DFT results

Compound  Symmetry  Case  Theory  Remark  Computed band gap [eV]  measured
MgZn3S4  P-43m, no. 215  ε_biax = -1.5% in the (111) plane, all other strains zero  HSE06@PBE  -  3.48  Zn0.75Mg0.25S (alloy, P63mc): band gap 3.95 eV (film, 300 K, optical transmission)
Na2TaNbO6  Fm-3m, no. 225  uniaxial [110] strain of +2%  r²SCAN  -  2.30  -
In2B3Al3N8  Pm  -  GGA-PBEsol  -  0.92  -
SnSi2O6  C2  on the lattice of Si2GeO6  r²SCAN  -  4.10  -
Pb2SSe  P4/mmm, no. 123  ε_biax = +2.4% in the (110) plane, all other strains zero  LDA  doubtful: the gap is so narrow that the bands may be crossed or inverted  0.09  unstrained PbS0.5Se0.5 (alloy, Fm-3m): band gap 0.33 eV (300 K)
BiAs  R3m, no. 160  cell parameters taken from SbAs  r²SCAN  -  0.00  -
CsRbBr8  Pc  -  GGA-PBE  -  2.06  -
PtSTe  F-43m  -  WC  -  0.57  -